crystal & symmetry & system & functional & result & experiment \\
\hline
Nb3WO8 & Cmmm & at 3 GPa & r²SCAN & lattice parameter along the a axis 6.967 angstrom; cell length b 7.001 angstrom; unit-cell edge length c 5.665 angstrom; calculated density 7.098 g/cm³; average nearest-neighbor distance 1.986 angstrom; shortest center-to-vertex distance in the W coordination polyhedron 1.921 angstrom & - \\
orthorhombic InGaNAs & Pmm2, No. 25 & -1% equibiaxial strain in (100) & PBEsol & lattice parameter along the a axis 3.585 angstrom; cell length b 3.815 angstrom; unit-cell edge length c 5.399 angstrom; calculated density 6.150 g/cm³; average nearest-neighbor distance 2.174 angstrom; shortest center-to-vertex distance in the N coordination polyhedron 2.046 angstrom & - \\
SrCaAl2O6 & P4/mmm & +1.5% uniaxial strain along [001] & PBE & lattice parameter along the a axis 5.349 angstrom; unit-cell edge length c 3.847 angstrom; calculated density 4.189 g/cm³; average nearest-neighbor distance 2.054 angstrom; shortest center-to-vertex distance in the O coordination polyhedron 1.891 angstrom; first-shell O bond distance (max.) 1.923 angstrom & - \\
hexagonal IrCu & P$\bar{6}$m2, No. 187 & - & PBEsol & lattice parameter along the a axis 2.655 angstrom; unit-cell edge length c 4.275 angstrom; calculated density 16.28 g/cm³; average nearest-neighbor distance 2.630 angstrom; shortest center-to-vertex distance in the Cu coordination polyhedron 2.630 angstrom; first-shell Cu bond distance (max.) 2.655 angstrom & - \\
Sr2PbTiO6 & P4/mmm & - & PBEsol & lattice parameter along the a axis 4.073 angstrom; unit-cell edge length c 8.103 angstrom; calculated density 6.501 g/cm³; average nearest-neighbor distance 2.141 angstrom; minimum pair distance r$_{min}$ around Pb sites 2.037 angstrom & - \\
cubic Hf$_{4}$CN$_{3}$ & Pm$\bar{3}$m, No. 221 & - & PBEsol & lattice parameter along the a axis 4.519 angstrom; calculated density 13.82 g/cm³; average nearest-neighbor distance 2.260 angstrom & - \\
NaCl-type SnSb & - & - & r²SCAN & lattice parameter along the a axis 6.141 angstrom; calculated density 6.897 g/cm³; average nearest-neighbor distance 3.070 angstrom; shortest center-to-vertex distance in the Sb coordination polyhedron 3.070 angstrom; first-shell Sb bond distance (max.) 3.070 angstrom & a = 6.13 Å (NaCl type), density = 6.94 g/cm³ (B1) \\
trigonal ordered Cd$_{0.5}$Zn$_{0.5}$S$_{0.75}$Se$_{0.25}$ & P3m1, No. 156 & +3% equibiaxial strain in (0001) & PBEsol & lattice parameter along the a axis 4.115 angstrom; unit-cell edge length c 12.89 angstrom; calculated density 4.664 g/cm³; average nearest-neighbor distance 2.446 angstrom; shortest center-to-vertex distance in the Zn coordination polyhedron 2.319 angstrom; first-shell Zn bond distance (max.) 2.488 angstrom & - \\
cubic Tb$_{5}$Eu$_{3}$Pt$_{2}$In$_{2}$ & F$\bar{4}$3m, No. 216 & - & PBE+U & lattice parameter along the a axis 14.10 angstrom & - \\
SnSTe & - & 2D sheet & PBE & lattice parameter along the a axis 3.881 angstrom; average nearest-neighbor distance 2.748 angstrom; distance between the outermost atomic planes 3.322 angstrom & - \\
baddeleyite (ZrO$_{2}$) & - & - & PBEsol & lattice parameter along the a axis 5.116 angstrom; cell length b 5.200 angstrom; unit-cell edge length c 5.284 angstrom; calculated density 5.905 g/cm³; average nearest-neighbor distance 2.078 angstrom; interaxial angle β in the conventional cell 99.59 deg & a = 5.147, b = 5.205, c = 5.319 Å (powder XRD, on the paper's own axes), density = 5.89 g/cm³ (monoclinic, 298 K) \\
Pb3C2Ge & P3m1 & +4.5% uniaxial strain along [0001] & PBEsol & lattice parameter along the a axis 3.849 angstrom; unit-cell edge length c 10.56 angstrom; calculated density 8.804 g/cm³; average nearest-neighbor distance 2.381 angstrom; shortest center-to-vertex distance in the Ge coordination polyhedron 2.698 angstrom; first-shell Ge bond distance (max.) 2.897 angstrom & - \\
L10 VIr & - & -0.75% equibiaxial strain in (001) & PBEsol & lattice parameter along the a axis 2.700 angstrom; unit-cell edge length c 3.681 angstrom; calculated density 15.04 g/cm³; average nearest-neighbor distance 2.652 angstrom; shortest center-to-vertex distance in the V coordination polyhedron 2.652 angstrom; first-shell V bond distance (max.) 2.700 angstrom & unstrained VIr (P4/mmm): a = 2.748, c = 3.651 Å (diffraction) \\
orthorhombic Co$_{4}$Ni$_{3}$Cu & Pmmm, No. 47 & uniaxially strained by +1.5% along [010] & LDA & lattice parameter along the a axis 3.382 angstrom; cell length b 3.565 angstrom; unit-cell edge length c 6.770 angstrom; calculated density 9.668 g/cm³; average nearest-neighbor distance 2.385 angstrom; shortest center-to-vertex distance in the Co coordination polyhedron 2.382 angstrom & - \\
tetragonal ordered PbZr$_{0.5}$Ti$_{0.5}$O$_{3}$ & P4mm, No. 99 & - & PBE & lattice parameter along the a axis 4.002 angstrom; unit-cell edge length c 8.911 angstrom; calculated density 7.557 g/cm³; average nearest-neighbor distance 2.068 angstrom; shortest center-to-vertex distance in the Zr coordination polyhedron 1.949 angstrom; first-shell Zr bond distance (max.) 2.078 angstrom & - \\
GaAlN2 & Pmn21 & - & PBEsol & lattice parameter along the a axis 3.147 angstrom; cell length b 5.449 angstrom; unit-cell edge length c 5.093 angstrom; calculated density 4.743 g/cm³; average nearest-neighbor distance 1.902 angstrom; shortest center-to-vertex distance in the N coordination polyhedron 1.886 angstrom & - \\